cubic antimony(III) oxide
functional: DFT-HSE06
computed least direct gap: 4.34 eV
computed band gap with spin-orbit coupling: 4.03 eV
computed least direct gap with spin-orbit coupling: 4.25 eV
measured: band gap = 4.2 eV (senarmontite); Sb2O3 (Pccn): band gap = 3.32 eV (powder, UV-Vis diffuse reflectance)